Sr2MnTi2O7 (space group P-421m) | PBE+U | cell volume per atom 16.4 Å^3/atom
CsCNSe (space group Pnma) | MACE-MPA-0 (machine-learned potential) | cell volume per atom 31.5 Å^3/atom
MnCu2 (space group Pnma), uniaxial [100] strain of +1.5% | GGA-PBE | cell volume per atom 12.6 Å^3/atom
rhombohedral germanium monotelluride | DFT-LDA | cell volume per atom 25.7 Å^3/atom; vs measured: GeTe (Fm-3m): volume 27.27 Å³/atom (diffraction)
Cs2Sn2Cl3Br3 (space group P4mm) | GGA-PBEsol | cell volume per atom 36.3 Å^3/atom
VHf2NbO8 (space group Cmm2) | GGA-PBEsol | cell volume per atom 11.6 Å^3/atom
Zn3S2Te (space group P3m1), (0001) plane strained biaxially by -2% | DFT-LDA | cell volume per atom 20.7 Å^3/atom
ordered FeS0.5Se0.5 (space group C222) | PET-OMat-S (machine-learned potential) | cell volume per atom 17.9 Å^3/atom
ordered Si0.5Ge2.5N4 (space group I-4) | GGA-PBEsol | cell volume per atom 11.0 Å^3/atom
wurtzite magnesium selenide | r2SCAN+D3(BJ) | cell volume per atom 25.9 Å^3/atom
ordered Zr0.75Ti0.25O2 (space group I-42m), (110) plane strained biaxially by -2% | rigid-ion Morse (force field) | cell volume per atom 11.0 Å^3/atom
OsFe3B4 (space group Pm), -1% biaxial strain in the (001) plane | PET-OMat-S (machine-learned potential) | cell volume per atom 8.6 Å^3/atom
Cd5HgS6 (space group P3m1) | PET-OMat-S (machine-learned potential) | cell volume per atom 26.3 Å^3/atom
SbBN2 (space group C2/m), (100) plane strained biaxially by -1.2% | rVV10 | cell volume per atom 13.9 Å^3/atom
NbMoPt2 (space group Pm), +1% biaxial strain in the (001) plane | r²SCAN | cell volume per atom 15.9 Å^3/atom
In8SeSTe6 (space group Cmm2), +2% uniaxial strain along [001] | GGA-PBE | cell volume per atom 33.0 Å^3/atom
titanium monosilicide (space group Pm-3m) | GGA-PBEsol | cell volume per atom 14.6 Å^3/atom
K2Mn6O7 (space group P42/mnm) | PBE+U | cell volume per atom 14.8 Å^3/atom
iron diboride (space group Pnma) | r²SCAN | cell volume per atom 7.1 Å^3/atom; vs measured: FeB2 (P6/mmm): volume 8.12 Å³/atom (diffraction)
Th2P2SeS (space group P21/m), under an applied pressure of 4 GPa | GGA-PBEsol | cell volume per atom 20.8 Å^3/atom
B2 AuZn (space group Pm-3m) | GGA-PBE | cell volume per atom 16.2 Å^3/atom; vs measured: volume 15.58 Å³/atom (diffraction)
yttrium tantalate (space group P-4m2) | PET-OMat-S (machine-learned potential) | cell volume per atom 11.7 Å^3/atom; vs measured: YTaO4 (P2/c): volume 12.21 Å³/atom (diffraction)
CsCl-type ScAg | optB88-vdW | cell volume per atom 20.2 Å^3/atom; vs measured: volume 19.86 Å³/atom (diffraction)
ordered Sn0.5Ge0.5S (space group Cm), (001) plane strained biaxially by +0.75% | r²SCAN (remark: doubtful: it relaxed to a cell whose proportions differ from the given one's by over 8%) | cell volume per atom 23.4 Å^3/atom
Ni2AgSn2 (space group P3m1) | RPBE | cell volume per atom 18.0 Å^3/atom
Ba2BiSbS6 (space group Fm-3m) | DFT-LDA | cell volume per atom 26.2 Å^3/atom
ordered W0.5Mo0.5O3 (space group P4/mmm) | GGA-PBEsol | cell volume per atom 13.7 Å^3/atom
Ga5N2As3 (space group Imm2), under an applied pressure of 3 GPa | r²SCAN | cell volume per atom 17.0 Å^3/atom
CoCu (space group P2/m) | GGA-PBE | cell volume per atom 11.4 Å^3/atom
Cr3Si-type Nb3Pt, (111) plane strained biaxially by +1.5% | r²SCAN | cell volume per atom 17.5 Å^3/atom; vs measured: unstrained Nb3Pt (Pm-3n): volume 17.13 Å³/atom (diffraction)
CSi3 (space group P3m1) | PET-MAD-S 1.6 (machine-learned potential) | cell volume per atom 14.5 Å^3/atom
Ge2InGaTe5 (space group P3m1) | rev-vdW-DF2 | cell volume per atom 28.3 Å^3/atom